At the DFT-LDA level, MnFe₂Si (space group Fm-3m) (under uniaxial strain of +1% in the [111] direction) shows a net magnetic moment μ of 0.75 μB/atom. When unstrained MnFe2Si (Fm-3m) is measured, the saturation moment per atom is 0.55 μB (polycrystal, 3 K, vibrating sample magnetometry).

According to r²SCAN, Y₆MoO₁₂ (space group R-3) has a harmonic mean of the directional hole effective masses of 2.292 mₑ.

According to GGA-PBE, Ti₃AlSi₂ (space group P6₃/mmc) has a formation energy per atom of -0.29 eV per atom.

At the HSE03 level, wurtzite HgTe shows a calculated energy band gap of 0.00 eV. Experimentally, HgTe (phase not stated) has a band gap of 0.0 eV (zero-gap material).

At the PET-OMat-S (machine-learned potential) level, Ni₃In₂Sb₂ (space group C2/m) ((001) plane strained biaxially by -1.5%) shows an E(ε) − E(0) of 3.597 meV atom⁻¹ and a mean in-plane stress σ∥ (positive = tensile) of -2.099 GPa.

At the WC level, Ag₂GaAlS₄ (space group I-4) ((001) plane strained biaxially by +0.8%) shows an atomic volume of 21.1 A^3/atom.

According to optB88-vdW, TiMo₃Te₈ (space group P-6m2) has a N(E) within ~0.4 eV of EF of 0.266 states/eV per atom.

According to SevenNet-l3i5 (machine-learned potential), YSc₂N₃ (space group P-3m1) has a bulk modulus K of 176 GPa.